## monoclinic Pb₇Bi₄Se₁₃ (C2/m)
r2SCAN-L results
ΔH_f: -0.6 eV per atom

## Cd4As2I3 (Pa-3)
DFT-LDA results
ΔH_f: -0.3 eV per atom

## spinel MnV₂O₄
RPBE results
ΔH_f: -1.9 eV per atom

## sylvanite AgAuTe₄
SCAN results
ΔH_f: -0.1 eV per atom

## orthorhombic PbCuAsS₃ (Pmn2₁)
DFT (PBE) results
ΔH_f: -0.3 eV per atom

## B2 RhAl
revPBE+D3 results
ΔH_f: -1.1 eV per atom
measured: formation enthalpy -212.7 kJ/mol (powder, direct synthesis calorimetry)

## monoclinic RhSi (P2₁/c)
DFT-LDA results
ΔH_f: -0.9 eV per atom
measured: RhSi (P213): formation enthalpy -122.17 kJ/mol

## Ni2ZrSn (Fm-3m)
r2SCAN+D3 results
ΔH_f: -0.5 eV per atom

## tetragonal ZnBr₂ (I4₁/acd)
revPBE results
remark: it relaxed far from the starting structure
ΔH_f: -0.9 eV per atom
measured: formation enthalpy -330 kJ/mol (tetragonal)

## cubic Cr₃Si (Pm3̄n)
PBE0 results
ΔH_f: 0.0 eV per atom
measured: formation enthalpy -30 kcal/mol (298 K)

## austenitic Ni₂MnGa
revPBE results
ΔH_f: -0.3 eV per atom
measured: formation enthalpy -119 kJ/mol (give or take 0.04, by high-temperature direct reaction calorimetry)

## beta-SeCl₄
PBE+D3 results
ΔH_f: -0.5 eV per atom
measured: formation enthalpy -191 kJ/mol, or -0.396 eV/atom (monoclinic)

## hexagonal CaZnOS (P6₃mc)
DFT-LDA results
ΔH_f: -2.1 eV per atom

## V₂CAs MAX phase
DFT (PBE) results
ΔH_f: -0.5 eV per atom

## triclinic Ba₂B₁₀O₁₇ (P1̄)
r2SCAN meta-GGA results
ΔH_f: -2.8 eV per atom

## SbO2 (Pna21)
PET-OMATPES (a learned potential that was trained on r2SCAN), at its own relaxed structure and not DFT's results
ΔH_f: -1.5 eV per atom
measured: formation enthalpy -907.5 kJ/mol for Sb2O4 (cervantite, 298.15 K)